DFT results

| Formula | Space group | Case | experimental value | Method | Remark | Result |
|---|---|---|---|---|---|---|
| SnHfZrS₆ | P3m1 | - | - | r2SCAN+rVV10 | - | elastic tensor component C13 9.63 GPa; elastic tensor component C33 34.44 GPa; elastic tensor component C44 9.74 GPa; isotropic Poisson ratio (VRH) 0.227 |
| RuHfGe | P-6m2 | lattice parameters set to NbRuGe values | - | HSE06 | - | elastic tensor component C13 155.2 GPa; elastic tensor component C33 404.8 GPa; elastic tensor component C44 51.65 GPa; isotropic Poisson ratio (VRH) 0.367; polycrystalline longitudinal elastic wave velocity vl 5.348 km/s; vt (polycrystal) 2.452 km/s |
| ZnHf | P4/nmm | - | - | PBEsol | - | elastic tensor component C13 92.34 GPa; elastic tensor component C33 163.3 GPa; elastic tensor component C44 78.04 GPa; isotropic Poisson ratio (VRH) 0.286; polycrystalline longitudinal elastic wave velocity vl 4.033 km/s; vt (polycrystal) 2.209 km/s |
| LiBiO3 | R3c | - | - | PBEsol | - | elastic tensor component C13 62.54 GPa; elastic tensor component C33 173.5 GPa; elastic tensor component C44 79.96 GPa; isotropic Poisson ratio (VRH) 0.221; polycrystalline longitudinal elastic wave velocity vl 4.967 km/s; vt (polycrystal) 2.973 km/s |
| SnCr₇ | I4/mmm | - | - | r2SCAN | doubtful | elastic tensor component C13 64.55 GPa; elastic tensor component C33 118.9 GPa; elastic tensor component C44 100.8 GPa; max. atomic spin moment ms 3.457 μ_B; isotropic Poisson ratio (VRH) 0.176; polycrystalline longitudinal elastic wave velocity vl 5.373 km/s |
| WRu2Zn | P4/mmm | - | - | HSE12 | - | elastic tensor component C13 160.7 GPa; elastic tensor component C33 343.3 GPa; elastic tensor component C44 122.2 GPa; isotropic Poisson ratio (VRH) 0.295; polycrystalline longitudinal elastic wave velocity vl 5.499 km/s; vt (polycrystal) 2.964 km/s |
| Zn₄SSe₂Te | P-4m2 | - | - | PBEsol | - | elastic tensor component C13 52.37 GPa; elastic tensor component C33 86.29 GPa; elastic tensor component C44 37.89 GPa; isotropic Poisson ratio (VRH) 0.308; polycrystalline longitudinal elastic wave velocity vl 4.411 km/s; vt (polycrystal) 2.324 km/s |
| NiCo₃Pt | R3m | - | - | PBEsol | - | elastic tensor component C13 134.1 GPa; elastic tensor component C33 428.8 GPa; elastic tensor component C44 93.77 GPa; max. atomic spin moment ms 1.802 μ_B; isotropic Poisson ratio (VRH) 0.292; polycrystalline longitudinal elastic wave velocity vl 5.681 km/s |
| Ag₃Ni₁₂Co | P4/mmm | - | - | r2SCAN | - | elastic tensor component C13 155.7 GPa; elastic tensor component C33 246.9 GPa; elastic tensor component C44 110.5 GPa; max. atomic spin moment ms 2.119 μ_B; isotropic Poisson ratio (VRH) 0.314; polycrystalline longitudinal elastic wave velocity vl 5.503 km/s |
| Ga₂AuRh₄Fe | P4/mmm | - | - | LDA | - | elastic tensor component C13 222.9 GPa; elastic tensor component C33 283.1 GPa; elastic tensor component C44 113.5 GPa; max. atomic spin moment ms 2.964 μ_B; E_MCA (positive: easy axis, negative: easy plane) 0.094 meV atom⁻¹; magnetocrystalline anisotropy energy per unit volume (positive values favor an easy axis) 1.115 MJ/m³ |
| NpSbSe | P4/nmm | - | - | PBEsol | - | elastic tensor component C13 29.00 GPa; elastic tensor component C33 141.4 GPa; elastic tensor component C44 46.00 GPa; max. atomic spin moment ms 3.525 μ_B; isotropic Poisson ratio (VRH) 0.245; polycrystalline longitudinal elastic wave velocity vl 3.745 km/s |
| CdLiRbSe₂ | I-4m2 | - | - | LDA | - | elastic tensor component C13 15.02 GPa; elastic tensor component C33 48.02 GPa; elastic tensor component C44 9.44 GPa; isotropic Poisson ratio (VRH) 0.280; polycrystalline longitudinal elastic wave velocity vl 3.122 km/s; vt (polycrystal) 1.727 km/s |
| Mo₃Se₄ | R-3m | - | - | r2SCAN+rVV10 | not the ground state | elastic tensor component C13 37.03 GPa; elastic tensor component C33 62.31 GPa; elastic tensor component C44 24.49 GPa; max. atomic spin moment ms 2.275 μ_B; isotropic Poisson ratio (VRH) 0.295 |
| CuNaC₂ | P4/mmm | - | - | PBEsol | - | elastic tensor component C13 3.05 GPa; elastic tensor component C33 458.4 GPa; elastic tensor component C44 3.07 GPa; median optical transition energy 3.800 eV; isotropic Poisson ratio (VRH) 0.289 |
| Mo₃VS₇Se | P3m1 | - | - | r2SCAN+D3(BJ) | - | elastic tensor component C13 10.41 GPa; elastic tensor component C33 52.26 GPa; elastic tensor component C44 15.30 GPa; max. atomic spin moment ms 0.955 μ_B; isotropic Poisson ratio (VRH) 0.225 |
| USbS | P4/nmm | - | - | PBEsol | - | elastic tensor component C13 26.80 GPa; elastic tensor component C33 181.8 GPa; elastic tensor component C44 51.37 GPa; max. atomic spin moment ms 2.075 μ_B; isotropic Poisson ratio (VRH) 0.277 |
| Mg3Zn3Se4Te2 | P3m1 | - | - | PBEsol | - | elastic tensor component C13 32.17 GPa; elastic tensor component C33 89.30 GPa; elastic tensor component C44 13.20 GPa; isotropic Poisson ratio (VRH) 0.341; polycrystalline longitudinal elastic wave velocity vl 4.072 km/s; vt (polycrystal) 1.998 km/s |
| GaBN₂ | P-4m2 | - | - | optB88-vdW | - | elastic tensor component C13 154.2 GPa; elastic tensor component C33 467.8 GPa; elastic tensor component C44 200.2 GPa; isotropic Poisson ratio (VRH) 0.213; empirically estimated Vickers hardness 25.84 GPa; polycrystalline longitudinal elastic wave velocity vl 9.513 km/s |
| TiLa₂SrO₆ | R-3 | lattice parameters set to SrLa₂SnO₆ values | - | r2SCAN | - | elastic tensor component C13 20.70 GPa; elastic tensor component C33 151.7 GPa; elastic tensor component C44 37.13 GPa; isotropic Poisson ratio (VRH) 0.244; polycrystalline longitudinal elastic wave velocity vl 5.140 km/s; vt (polycrystal) 2.989 km/s |
| Cr3Pt4Cu | P4/mmm | - | - | PBEsol | not the ground state | elastic tensor component C13 181.6 GPa; elastic tensor component C33 399.6 GPa; elastic tensor component C44 156.5 GPa; isotropic Poisson ratio (VRH) 0.268; polycrystalline longitudinal elastic wave velocity vl 5.407 km/s; vt (polycrystal) 3.046 km/s |
| 1T-TiSe₂ | P-3m1 | - | C33 39 GPa, C44 14.3 GPa (trigonal, single crystal, inelastic neutron scattering) | rev-vdW-DF2 | - | elastic tensor component C13 15.87 GPa; elastic tensor component C33 47.68 GPa; elastic tensor component C44 17.61 GPa; isotropic Poisson ratio (VRH) 0.220 |
| CoLaSiP | P4/nmm | - | - | PBEsol | - | elastic tensor component C13 64.62 GPa; elastic tensor component C33 170.0 GPa; elastic tensor component C44 37.93 GPa; max. atomic spin moment ms 0.374 μ_B; isotropic Poisson ratio (VRH) 0.280; polycrystalline longitudinal elastic wave velocity vl 5.394 km/s |
| AlInSbAs | P3m1 | - | - | r2SCAN | - | elastic tensor component C13 27.38 GPa; elastic tensor component C33 119.8 GPa; elastic tensor component C44 23.80 GPa; isotropic Poisson ratio (VRH) 0.275; empirically estimated Vickers hardness 4.509 GPa; polycrystalline longitudinal elastic wave velocity vl 4.447 km/s |
| CrRh6Ag | P4/mmm | - | - | r2SCAN | - | elastic tensor component C13 165.4 GPa; elastic tensor component C33 337.6 GPa; elastic tensor component C44 137.8 GPa; max. atomic spin moment ms 2.551 μ_B; isotropic Poisson ratio (VRH) 0.280; polycrystalline longitudinal elastic wave velocity vl 5.744 km/s |